Calculated properties

CeCu₂Si₂ (#139), spin polarisation off / r2SCAN / mean atomic volume 16.1 Å3/atom [measured: CeCu2Si2 (I4/mmm): volume = 16.59 Å³/atom (198 K, diffraction)]
NaAgO$_2$ (C2/m) / HSE06 / calculated lowest direct bandgap 2.67 eV
Nb$_2$AuC (P6$_3$/mmc) / r²SCAN with the coupling to phonons / electronic heat capacity coefficient γ$_{el}$ (r2SCAN functional) 6.89 mJ/(mol K²)
RbScI3 (P63/mmc) / r²SCAN+rVV10 / net magnetic moment μ 0.00 μB per atom
NaV$_4$O$_8$ (P2$_1$/c) / r²SCAN+U / mean atomic volume 10.6 Å3/atom
caesium oxide (Pnma) / PBE / ρ 4.19 g/cm3 / E$_{compound}$ − E$_{competing}$ phases 70 meV atom⁻¹ / crystal binding energy relative to isolated atoms 2.43 eV atom⁻¹ [measured: Cs2O (R-3m): density = 4.65 g/cm³, cohesive energy = 179.6 kcal/mol, or 2.596 eV per atom (experimental atomization energy per formula unit)]
CsCrF$_4$ (P$\bar{6}$2m) / r²SCAN+U / ρ 4.18 g/cm3 / E$_{compound}$ − E$_{competing}$ phases -23 meV atom⁻¹
IrVO$_4$ (I4$_1$md) / r2SCAN / formation energy from the elements -1.77 eV atom⁻¹